Calculations on ramsdellite TiO2 (Pnma) with vdW-DF3-opt1 yield a mean atomic volume of 11.2 A^3/atom. Experimentally, TiO2 (Pnma) has a volume of 11.43 Å³/atom (diffraction).

With r²SCAN, we obtain for Ta2Ru3In (P4/mmm) a c-axis resistivity scaling figure of merit (ρ_0λ) of 242.0 10⁻¹⁶ Ω m².

With GGA-PBEsol, we obtain for KRbRuS2Cl4 (I-4m2) an effective mass of electrons of 0.81 mₑ.

Calculations on WMoSi2C4 (#156) (+2% uniaxial deformation along [0001], cell otherwise fixed) with r²SCAN (remark: without LO-TO splitting) yield a highest-frequency Γ mode without LO–TO splitting of 782 cm⁻¹.

With GGA-PBEsol, we obtain for In2GeS (R-3m) a mean atomic volume of 22.1 A^3/atom.

With HSE, we obtain for SrAuBi (#187) a formation energy per atom of -0.77 eV/atom.

Calculations on MnSc2S2Se2 (#1) with TASK yield a maximum local spin moment of 4.445 Bohr magnetons.

Calculations on MgAgScTe3 (Cm) with r²SCAN yield a computed band-gap energy of 1.67 eV.

With GW (G0W0@HSE06), we obtain for MgCdZn2Se4 (#111) a computed band-gap energy of 2.88 eV.

With HSE, we obtain for Li2O (#136) (uniaxial [100] strain of +0.75%) a computed smallest direct gap of 5.189 eV.

Calculations on FeSi2 (Fm-3m) (+1.2% biaxial strain in the (001) plane) with DFT-LDA (remark: without LO-TO splitting) yield a highest-frequency Γ mode without LO–TO splitting of 334 cm⁻¹.

With WC, we obtain for LuFe2Si2 (#139) (remark: without LO-TO splitting) a highest-frequency Γ mode without LO–TO splitting of 438 cm⁻¹.

Calculations on TaNbPt2Pd8 (#12) with GGA-PBEsol yield a density of states within about 0.4 eV of the Fermi energy of 0.659 states/eV per atom, a G_Hill of 90.96 GPa, a VRH Young's modulus of 240.5 GPa, a frequency of the highest optical mode at Γ in the computed cell of 219.0 cm⁻¹, an enthalpy of mixing ΔH_mix from the Cmmm end members NbPtPd4 and TaPtPd4 of 0.058 meV atom⁻¹ and a Poisson's ratio ν_H in the Hill approximation of 0.322.

Calculations on Ga2SbBi (#122) with GGA-PBEsol (remark: doubtful) yield an orientation-averaged phonon thermal conductivity at 300 K of 9.989 W/mK, a basal-plane (⊥ c) lattice thermal conductivity at T = 300 K of 10.25 W/mK, a c-axis phonon thermal conductivity κ_ph at T = 300 K of 9.463 W/mK and an average κ_L at 300 K (isotopically pure) of 10.09 W/mK.

Calculations on Ca2ScSe3 (#71) with HSE yield a computed band-gap energy of 0.00 eV.

Calculations on Mg2YPd2 (#139) with PET-OMat-S (machine-learned potential) yield a frequency of the lowest Γ-point optical mode (negative values denote imaginary frequencies) of 91.09 cm⁻¹.

With PET-OMat-S+D3(BJ) (machine-learned potential), we obtain for ordered CdS0.75Te0.25 (#6) a formation energy per atom of -0.58 eV/atom.

With GGA-PBEsol, we obtain for Mo2Ga2C (#194) a mean atomic volume of 14.2 A^3/atom.

Calculations on AlN (F-43m) (+1.5% uniaxial strain along [001]) with PBEsol on HSE06 bands + SOC yield a μ_n (directional avg., T = 300 K) of 692.8 cm²/(V s), an electron mobility parallel to the applied stress at 300 K of 776.3 cm²/(V s), an average electron mobility perpendicular to the stress at 300 K of 651.1 cm²/(V s), a directionally averaged hole mobility at 300 K of 35.99 cm²/(V s), a hole mobility parallel to the applied stress at 300 K of 27.41 cm²/(V s) and an average μ_h normal to the stress axis at 300 K of 40.28 cm²/(V s). In the lab, unstrained AlN (P63mc) shows an electron mobility of 426 cm²/(V s). In the lab, unstrained AlN (wurtzite, P63mc) shows a hole mobility of 14 cm²/(V s) (highest value).

Calculations on SrLa2InN (P4/mmm) with r²SCAN+SOC yield a density of states within about 0.2 eV of the Fermi energy of 0.482 states/eV per atom.

Calculations on CaPd2PSi (#107) (at the lattice parameters of CaPd2PAs) with r²SCAN yield a phonon-limited in-plane resistivity ρ_ab at 300 K of 45.68 μΩ·cm, a c-axis electron-phonon resistivity at 300 K of 19.22 μΩ·cm, a λ_e-ph of 0.525 and an electron MFP at 300 K of 5.853 nm.

Calculations on rock-salt InAs (Fm-3m) (+2% biaxial strain in the (001) plane) with DFT-LDA yield a density of states within about 0.2 eV of the Fermi energy of 0.612 states/eV per atom and a mean Fermi velocity ⟨v_F⟩ of 8.164 10⁵ m/s.

With vdW-DF-cx, we obtain for Sr2Ca2Cd2As2SbP (#8) a formation energy per atom of -1.02 eV/atom.

Calculations on Au5Ag (#65) (uniaxial [010] strain of -1%) with PET-OMAD-S (machine-learned potential) yield a mean atomic volume of 16.9 A^3/atom.

With PET-OMAD-S (machine-learned potential), we obtain for Ba2YSbO6 (#225) (at the lattice parameters of Ba2ScSbO6) (remark: without LO-TO splitting) a highest-frequency Γ mode without LO–TO splitting of 825 cm⁻¹.

With PET-OMat-S (machine-learned potential), we obtain for GaVO4 (I-4) a mean atomic volume of 20.9 A^3/atom.

Calculations on HfZrPb (#129) with HSE yield a mean atomic volume of 23.5 A^3/atom.

Calculations on PbZnTe2 (#156) with r²SCAN+rVV10 yield a formation energy per atom of -0.31 eV/atom.

With rev-vdW-DF2, we obtain for Mo4SeTe7 (Cm) a mean atomic volume of 25.8 A^3/atom.

With HISS, we obtain for CdI2-type GeI2 ((0001) plane strained biaxially by +1.5%) a computed smallest direct gap of 2.878 eV. In the lab, unstrained GeI2 (P-3m1) shows a band gap of 2.59 eV (optical measurement).

With r²SCAN, we obtain for Ru3Si2 (#164) a formation energy per atom of -0.35 eV/atom.

With r²SCAN, we obtain for WPt3 (#139) (under 5 GPa) a mean atomic volume of 15.0 A^3/atom.